Calculated properties

| compound | space group | case | theory | volume [A^3/atom] | experiment |
|---|---|---|---|---|---|
| wurtzite CdSe | P63mc, hexagonal | +1.5% biaxial strain in the (0001) plane | vdW-DF-C09 | 28.4 | unstrained CdSe (P63mc): volume = 28.05 Å³/atom (diffraction) |
| NbRhBa3O7 | I4mm, tetragonal | - | optB88-vdW | 15.2 | - |